compound  symmetry  case  method  remark  result  experiment
Se₂Sn  I4̄2d  -  DFT-PBEsol  -  E_f -0.26 eV per atom  Se2Sn (P-3m1): formation enthalpy = -120 kJ/mol, or -0.43 eV/atom (298 K, thermochemical tables)
Pb₆SeTe₅  C2/m  +2.4% (100) biaxial strain  GLLB-SC  -  electron effective mass 0.17 m0  -
Au₃La  Fm3̄m  -  vdW-DF-cx  without LO-TO splitting  highest Γ-point phonon frequency 146 1/cm  -
BP  P6₃mc  at p = 10 GPa  r2SCAN+D4  -  cell volume per atom 11.0 Å3/atom  BP (F-43m) at ambient pressure: volume = 11.77 Å³/atom (diffraction)
KAgCl2  P-3m1  -  PBE+D4  -  E_f -1.20 eV per atom  -
InP  I4/mcm  -  WC  -  E_f 0.21 eV per atom  InP (F-43m): formation enthalpy = -75 kJ/mol (298 K, thermochemical tables)
NaAlTe2  I4/mcm  -1.5% biaxial strain in the (001) plane  GLLB-SC  -  electron effective mass 0.32 m0  -
AlN₃Sc₂  Immm  -  DFT (LDA)  -  E_f -2.06 eV per atom  -
B1 ClRb  -  at p = 1.5 GPa  GW (G0W0 from PBE)  -  calculated band gap 8.03 eV  ClRb (NaCl structure, Fm-3m) at ambient pressure: band gap = 8.5 eV
GaIn₂N₃  Imm2  -  DFT (LDA)  -  cell volume per atom 13.8 Å3/atom  -
O₃PbTi  R3m  -  DFT-PBE  -  lowest optical-branch frequency at the BZ center (negative for an imaginary mode) 60.71 1/cm; orientationally averaged electronic relative permittivity εr,∞ 7.182; static refractive index n(0) averaged over directions 2.680; refractive index difference ne − no -0.208  O3PbTi (P4mm): electronic permittivity = 7 (300 K); O3PbTi (tetragonal, P4mm): refractive index = 2.75 (at 589 nm)
rhombohedral AlLaO₃  -  -0.8% (0001) biaxial strain  DFT-PBE  -  cell volume per atom 11.0 Å3/atom  unstrained AlLaO3 (R-3c): volume = 10.85 Å³/atom (diffraction)
ordered Mo₀.₅W₀.₅S₂  P6̄m2  -  PBE+D3(BJ)  -  lowest optical-branch frequency at the BZ center (negative for an imaginary mode) 33.84 1/cm  -
CdGeSeTe  R3m  -  MACE-MPA-0 (machine-learned potential)  -  cell volume per atom 26.7 Å3/atom  -
CaF2-type CoSi₂  -  -2.25% (110) biaxial strain  DFT-PBEsol  -  D_calc 5.239 g/cm³; mean distance to the closest neighbouring atom 2.265 Å; minimum distance from Co to its nearest neighbors 2.265 Å; distance from Co to its farthest first-shell neighbor 2.297 Å; ε⊥ (normal to the (110) plane) 1.834 %  unstrained CoSi2 (cubic, Fm-3m): density = 5 g/cm³
chalcopyrite CuInSe2  I-42d  +1% uniaxial strain along [001]  PBE+D3(BJ)  -  total energy per atom referenced to zero strain 0.216 meV per atom; uniaxial tensile stress (negative in compression) 0.348 GPa  -
Co₂Fe₃Pd₂  R3m  uniaxially strained by -3.6% along [0001]  DFT (LDA)  -  mean transverse normal strain 1.449 %  -
In2Al4N5Sb  P3m1  -1% biaxial strain in the (0001) plane  DFT (LDA)  -  cell volume per atom 13.8 Å3/atom  -
AuPbPr  P6₃/mmc  -  DFT-PBE  -  total magnetic moment per atom 0.84 μ_B/atom  -
P₃TaVW  Cm  -  vdW-DF-cx  -  cell volume per atom 14.5 Å3/atom  -
O₈Si₃Ti  I4̄2d  ordered variant in I212121  DFT-PBEsol  -  E_f -2.89 eV per atom  -
PtS₄Sn  P3̄m1  -  PBE+D3(BJ)  -  electron effective mass 0.41 m0  -
alpha-C₂La  -  -  rev-vdW-DF2  -  calculated band gap 0.00 eV  band gap = 0 eV (a metal, no gap)
alpha-AlNaO₂  -  -  DFT-PBEsol  -  bulk modulus B0 135 GPa  -
BiNiO3  R3c  spins ferromagnetic  DFT (LDA)  doubtful  total magnetic moment per atom 0.07 μ_B/atom  -
ordered Ge₀.₅Si₀.₅S₂  I4̄  +1% (001) biaxial strain  DFT-PBEsol  -  length of lattice vector a 5.598 Å; unit cell dimension c 8.699 Å; D_calc 2.789 g/cm³; mean distance to the closest neighbouring atom 2.152 Å; minimum distance from Si to its nearest neighbors 2.135 Å; distance from Si to its farthest first-shell neighbor 2.135 Å  -
4H-SiC  P63mc  +3% uniaxial strain along [0001], other dimensions held  DFT-r2SCAN  -  calculated band gap 2.40 eV  unstrained SiC (4H, P63mc): band gap = 3.26 eV (300 K)
Bi₃SbSe₆  R3̄m  -  MACE-MPA-0+D3(BJ) (machine-learned potential)  -  lowest optical-branch frequency at the BZ center (negative for an imaginary mode) 43.92 1/cm  -
AlGaHfMoO₈  Cm  +2.4% equibiaxial strain in (010), other strain components zero  DFT-PBEsol  doubtful  hole effective mass mh* harmonically averaged over directions 8.243 m0  -
Ge₂MoSi₂V  F222  in the unit cell of TiMoGe₂Si₂  DFT-r2SCAN  -  mean distance to the closest neighbouring atom 2.544 Å; mean distance d_avg of the 14 nearest atoms from the V site 2.864 Å  -
NbVO5  Cm  -  DFT-PBE  -  hole effective mass mh* harmonically averaged over directions 2.191 m0  -
ordered In₀.₂₅Ga₀.₂₅Al₀.₅Sb₀.₂₅As₀.₇₅  Pm  at p = 1 GPa  PET-OMAD-S (machine-learned potential)  -  cell volume per atom 25.1 Å3/atom  -